Simulation summary

Formula & Space group & Theory & Result & experiment \\
\hline
LiVRe$_{2}$O$_{6}$ & R3 & r²SCAN+U & density 8.47 g/cc; formation energy ΔE$_{cp}$ relative to the most competing phases 121 meV per atom & - \\
Cs$_{3}$As & P6$_{3}$cm & r²SCAN+rVV10 & density 4.33 g/cc; formation energy ΔE$_{cp}$ relative to the most competing phases -63 meV per atom; cohesive energy (E$_{coh}$) 1.81 eV atom⁻¹ & - \\
cubic PbHfO$_{3}$ & - & r²SCAN & formation energy per atom -2.72 eV atom⁻¹ & - \\
ScZr$_{2}$TaO$_{8}$ & I$\bar{4}$2m & r²SCAN & magnetic moment 0.00 Bohr magnetons per atom & - \\
NiAs-type CoSb & P63/mmc & r²SCAN & site magnetic moment (max.) 0.72 μB; magnetic polarization J 0.00 T; abs(P(E$_{F}$)) 0.0 %; ferromagnetic stabilization energy relative to the lowest competing magnetic order -13.7 meV per magnetic atom & - \\
MgCoGe$_{2}$ & Cmcm & r²SCAN & density 6.30 g/cc; formation energy ΔE$_{cp}$ relative to the most competing phases 63 meV per atom; cohesive energy (E$_{coh}$) 3.67 eV atom⁻¹; D(E$_{F}$) 0.33 per eV per atom & - \\
KCuMnF$_{6}$ & C2/c & PBEsol & formation energy per atom -2.23 eV atom⁻¹ & - \\
thoreaulite (SnTa$_{2}$O$_{6}$) & - & an optimally tuned hybrid with spin-orbit coupling & calculated band gap E$_{g}$ 3.79 eV & - \\
Mg$_{3}$V$_{2}$O$_{5}$ & C2/m & r²SCAN+U & density 4.41 g/cc; formation energy ΔE$_{cp}$ relative to the most competing phases 2 meV per atom & - \\
CuNi4O5 & Cmcm & r²SCAN+rVV10 & average volume per atom 9.1 Å^3/atom & - \\
Bi5Te4I & R3m & r²SCAN+D4 & average volume per atom 36.6 Å^3/atom & - \\
ZrPtGe & Pnma & PBE & formation energy per atom -0.99 eV atom⁻¹ & - \\
LaFeSb2 & P4/nmm & PBE & average volume per atom 25.1 Å^3/atom & - \\
LaTeCl & P4/nmm & an optimally tuned hybrid with spin-orbit coupling & calculated band gap E$_{g}$ 1.19 eV & - \\
MoReN$_{2}$F$_{4}$ & Imm2 & r²SCAN+U & magnetic moment 0.00 Bohr magnetons per atom & - \\
BaCdH$_{4}$ & P2$_{1}$/m & PBEsol & formation energy per atom -0.27 eV atom⁻¹ & - \\
Na$_{3}$LaAl$_{2}$P$_{4}$ & P2/c & r²SCAN & density 2.86 g/cc; formation energy ΔE$_{cp}$ relative to the most competing phases 49 meV per atom; cohesive energy (E$_{coh}$) 3.65 eV atom⁻¹ & - \\
Fe$_{2}$InCrSe$_{6}$ & C2/m & r²SCAN & formation energy per atom -0.50 eV atom⁻¹ & - \\
UGe$_{2}$ & Cmmm & r²SCAN & magnetic moment 0.00 Bohr magnetons per atom & saturation moment per atom 0.47 μB (single crystal, 2 K, SQUID magnetometry) \\
filled skutterudite NpFe$_{4}$P$_{12}$ & - & r²SCAN & average volume per atom 13.7 Å^3/atom & - \\
GdRh$_{3}$H$_{4}$ & Pm$\bar{3}$n & r²SCAN & rigidity modulus 45 GPa; modulus of elasticity in tension 125 GPa & - \\
Na$_{4}$InBr$_{5}$ & I4/m & HSEsol & average volume per atom 28.0 Å^3/atom & - \\
CrPt$_{3}$ & P6$_{3}$/mmc & r²SCAN & compression modulus 227 GPa & - \\
LiCrTcO$_{4}$ & Pc & r²SCAN+U & magnetic moment 0.00 Bohr magnetons per atom & - \\